Calculated properties

Crystal	Symmetry	Method	Volume per atom [Å³/atom]	expt.
hetaerolite (zinc manganite)	-	r²SCANh	10.7	volume = 10.80 Å³/atom (diffraction)
beta-lead dioxide	-	DFT (PBE)	14.8	volume = 13.88 Å³/atom (diffraction)
Ba2V4Te3O18	C2/c	PBE+U	16.1	volume = 15.09 Å³/atom (293 K, diffraction)
beryllium sulfate	I-4	optB88-vdW	11.5	volume = 11.59 Å³/atom (diffraction)
LuCd4O(BO3)3	Cm	AM05	11.7	volume = 11.77 Å³/atom (293 K, diffraction)
monoclinic molybdenum dioxide	-	DFT-LDA	10.6	volume = 10.96 Å³/atom (diffraction)
half-Heusler LuPtBi	F-43m	DFT (PBE)	24.8	-
Zn2In2S5	R3m	r²SCAN0	21.9	volume = 22.00 Å³/atom (diffraction)